DFT results

Compound  Space group  Case  experimental value  Method  Remark  V/N [Å³ per atom]
Al1 Cu2 Ga1 O4  Pnnm  -  -  r2SCAN  -  10.4
As1 B2 P1  P-4m2  -  -  PBEsol  -  12.6
Ag1 Nb2  P4/nmm  -  -  PBEsol  -  17.3
Ag3 Al6 Au1 Sr2  P-6m2  -  -  HSE06  -  20.3
Zn3STeSe  Cc  -  -  r2SCAN  -  23.4
Ca1 Cu2 O4 Si1  I-42m  -  -  HSE06  doubtful: it relaxed to a cell whose proportions differ from the given one's by over 8%  12.1
L1₂-ordered Pt3Ag  -  +1.6% strain applied along the [001] axis  unstrained Pt3Ag (Pm-3m): volume = 14.83 Å³/atom (diffraction)  rVV10  -  16.5
Zr2HfC2N  P-3m1  -  -  PET-OMAD-S (machine-learned potential)  -  12.3
In5 N1 P4  R3m  +1.5% strain applied along the [0001] axis  -  PBEsol  -  23.5
Co2 Mo1 Nb1  Cmmm  -  -  PBEsol  -  13.0
Ga1 Hf1 Pt2  P6_3/mmc  -0.75% biaxial strain parallel to (11-20)  -  PBEsol  -  16.6
4H-Ge  P63/mmc  -  Ge (Fd-3m): volume = 22.63 Å³/atom (298 K, diffraction)  PET-MAD-S 1.6 (machine-learned potential)  -  23.0